Calculated properties

1. InAl2Sb3 (space group P1, no. 1), uniaxial strain ∥ [001]: +4.5%: DFT (PBE) (remark: doubtful: it relaxed to a cell whose proportions differ from the given one's by over 8%) volume 33 Å³/atom
2. LuScO2Br2 (space group P4mm, no. 99): SevenNet-l3i5+D3(BJ) (machine-learned potential) volume 19 Å³/atom
3. CsNbWO6 (space group Imma): DFT (PBEsol) formation energy -2.5 eV/atom
4. cubic BaZrO3 (space group Pm-3m), -1% uniaxial strain along [111]: rigid-ion Morse (force field) volume 15 Å³/atom; vs lab value: unstrained BaZrO3 (Pm-3m): volume 14.73 Å³/atom (diffraction)
5. ordered Ge0.875Si0.125 (space group P3m1, no. 156), (0001) biaxial strain, ε = +1%: GFN1-xTB (tight binding) energy relative to the unstrained cell 2.121 meV/atom, mean in-plane stress, positive in tension 1.382 GPa
6. ScHgC2 (space group P4/nmm, no. 129): DFT (PBE) density of states within about 0.2 eV of the Fermi level 0.406 states/eV per atom
7. MgScAlO4 (space group R3m): DFT (PBEsol) density 3.369 g/cm³, mean distance to the nearest neighbour 1.981 Å, lattice constant a 3.267 Å, lattice constant c 25.63 Å, mean distance from the Mg site to its 4 nearest neighbours 1.971 Å
8. Rb2MnSe2 (space group Ibam): DFT (PBE) volume 34 Å³/atom; vs lab value: volume 33.13 Å³/atom (diffraction)
9. Al2TeSe (space group R3m): DFT-LDA formation energy -0.5 eV/atom
10. HfNbAlC (space group P63mc): DFT (PBE) density 8.271 g/cm³, mean distance to the nearest neighbour 2.387 Å
11. ordered Ga0.5Al0.5N (space group P3m1, no. 156), (0001) biaxial strain, ε = +2%: HSE06@PBE theoretical smallest direct gap 3.924 eV
12. Cs2Fe3ZrF12 (space group R-3m, no. 166): PET-OMat-S (machine-learned potential) bulk modulus 31 GPa
13. TaWMo (space group Fmm2, no. 42), (001) biaxial strain, ε = -0.8%: DFT-LDA volume 16 Å³/atom
14. Ti3SSe5, sheet: DFT (PBE) electron affinity 5.6 eV
15. Sn4SSeTe2 (space group Pm, no. 6): DFT-LDA theoretical smallest direct gap 0.625 eV
16. Ag5InPO6 (space group P312, no. 149): DFT-LDA formation energy -1.0 eV/atom
17. Mg3N2O8 (space group P2_1/c, no. 14), uniaxial strain ∥ [001]: -2%: DFT (PBE) theoretical smallest direct gap 5.212 eV
18. MoSi2-type OsAl2, (001) biaxial strain, ε = -1.6%: DFT (PBEsol) theoretical band gap 0.4 eV
19. L10 FeNi (space group P4/mmm, no. 123): DFT (PBE) density of states within about 0.2 eV of the Fermi level 0.624 states/eV per atom, mean Fermi velocity 4.648 10⁵ m/s, spin polarisation near the Fermi level -29.25 %, largest spin moment on one atom 2.565 μB; vs lab value: Fe0.5Ni0.5 (alloy, Fm-3m): ordered moment 2.6 μB (for Fe, neutron diffraction and magnetometry)
20. Zr3Ge3N8 (space group C2, no. 5), +1% biaxial strain in (100), no Poisson relaxation: SevenNet-l3i5 (machine-learned potential) energy relative to the unstrained cell 2.526 meV/atom, mean in-plane stress, positive in tension 3.030 GPa
21. ErNb (space group P-6m2, no. 187): r²SCAN+D3(BJ) (remark: doubtful: it includes the strain energy of another functional's geometry) formation energy 0.6 eV/atom
22. ordered AlP0.5As0.5 (space group Pmn2_1, no. 31): PET-OMat-S (machine-learned potential) elastic Debye temperature 449.2 K
23. WMoN (space group I41md): LAK density of states within about 0.2 eV of the Fermi level 0.563 states/eV per atom
24. corundum-type In2O3: DFT (PBEsol) (remark: doubtful) hole mass (harmonic mean over directions) 1.652 m_e